Simulation summary

Task: estimate the CHGNet 0.3.0 (machine-learned potential) result for HfTiCSi (R3m) (+4.5% biaxial strain in the (0001) plane).
Answer: volume 15 Å³/atom

Q: What does PBEsol give for GeNbSiZr (Pmmm)?
A: The volume is 17 Å³/atom.

Task: estimate the PBEsol result for N2TiW (P3m1).
Answer: volume 12 Å³/atom

Task: estimate the PBE result for C15 Fe2Zr.
Answer: volume 14 Å³/atom
When it is measured, the volume is 14.83 Å³/atom (diffraction).

Task: estimate the PBE result for Al2AsGa2P3 (Cm) (uniaxially strained by +1.5% along [001]).
Answer: volume 22 Å³/atom

Task: estimate the LDA result for MoSe3TeTi (P21/m) (uniaxially strained by -1% along [100]).
Answer: volume 21 Å³/atom

Task: estimate the PBE result for Fe2Mo2NbSc (Imm2).
Answer: volume 15 Å³/atom

Task: estimate the r2SCAN result for AlAsBN (R3m) (biaxially strained by -2.25% in the (0001) plane).
Answer: volume 12 Å³/atom

Q: What does SevenNet-0 (machine-learned potential) give for Ba2O6TiZr (P4mm)?
A: The volume is 14 Å³/atom.

Q: What does SevenNet-l3i5+D3(BJ) (machine-learned potential) give for Ga6In2Se5Te3 (P3m1)?
A: The volume is 28 Å³/atom.

Q: What does PBE give for calcite-type ScBO3 (R-3c) (at 6 GPa)?
A: The volume is 10 Å³/atom.
In the lab, ScBO3 (R-3c) at ambient pressure shows a volume of 9.93 Å³/atom (diffraction).

Task: estimate the PBE+D4 result for strontiofluorite (F2Sr) (at a pressure of 8 GPa).
Answer: volume 15 Å³/atom
In the lab, F2Sr (Fm-3m) at ambient pressure shows a volume of 15.54 Å³/atom (diffraction).

Task: estimate the SevenNet-0 (machine-learned potential) result for HfO4Si (P-421m).
Answer: volume 10 Å³/atom
Experimentally, HfO4Si (I41/amd) has a volume of 10.73 Å³/atom (diffraction).

Task: estimate the LDA result for B2 BrCs (biaxially strained by +1.2% in the (110) plane).
Answer: volume 37 Å³/atom

Task: estimate the MACE-MPA-0 (machine-learned potential) result for FeMnNi3Pt3 (P4mm).
Answer: volume 13 Å³/atom

Q: What does PET-MAD-S 1.6 (machine-learned potential) give for BPbSc3 (Pm-3m)?
A: The volume is 20 Å³/atom.
In experiments on it, the volume is 19.75 Å³/atom (diffraction).